Calculated properties

At the GGA-PBE level, Al₇Pt₄Ni₅ in P-43m shows a cell volume per atom of 13.3 Å^3/atom.

According to r²SCAN+U, beta-V₂O₅P in I4₁/amd has a cell volume per atom of 11.3 Å^3/atom.

According to r²SCAN, Sn₃Pt₂Ca₃ in P-62m has a cell volume per atom of 24.4 Å^3/atom.

According to r²SCAN, Al₂NiHo in Cmcm has a cell volume per atom of 17.4 Å^3/atom.

According to r²SCAN, TbNbO4 in C2/m has a cell volume per atom of 13.3 Å^3/atom. When TbNbO4 (C2/c) is measured, the volume is 12.99 Å³/atom (296 K, diffraction).

At the r²SCAN+U level, BaFeO3 in C2/m shows a cell volume per atom of 13.4 Å^3/atom. When BaFeO3 (R3m) is measured, the volume is 13.08 Å³/atom (293 K, diffraction).

At the r²SCAN level, RbSi₃As₃ in P2/m shows a cell volume per atom of 28.0 Å^3/atom.

According to r²SCAN, Mo3Se3I in R-3 has a cell volume per atom of 23.3 Å^3/atom.